DFT results

r2SCAN meta-GGA gives Mo3 Ni2 Ta1 (Fmm2) a theoretical density of 11.34 g/cm³, a mean nearest-neighbour distance of 2.500 Å, a cell length a of 4.758 Å, a lattice parameter b of 8.426 Å, a unit-cell edge length c of 8.564 Å and an average Mo-site bond length (15 nearest neighbors) of 2.906 Å.

HSE06+D3 gives C1 I1 N1 (R3m) (under an applied pressure of 3 GPa) a computed lowest direct bandgap of 5.496 eV.

DFT (PBEsol) gives SiO2 (P6322) an average volume per atom of 15.9 Å³/atom. When SiO2 (P3121) is measured, the volume is 12.58 Å³/atom (diffraction).

revTPSS gives As1 Ir1 La1 (I41md) (biaxially strained by -1% in the (100) plane) an average DOS within approximately ±0.2 eV of the Fermi level of 0.595 states/eV per atom.

rVV10 gives Pb5 S5 Sn1 Te1 (P3m1) (biaxially strained by -1% in the (11-20) plane) (remark: doubtful: the gap is so narrow that the bands may be crossed or inverted) a computed band gap of 0.03 eV.

BEEF-vdW gives Mg4 Se2 Sn1 Te3 (R3m) (biaxially strained by +2% in the (0001) plane) a strain energy Es of 5.671 meV atom⁻¹ and an average in-plane stress (σxx + σyy)/2 (tensile > 0) of 1.700 GPa.

SevenNet-l3i5 (machine-learned potential) predicts that ordered Mg0.25Hg0.75S (C2/m) has an average volume per atom of 22.5 Å³/atom.

DFT (PBEsol) gives CsZnInBr2Cl4 (C2) an εs of 7.6.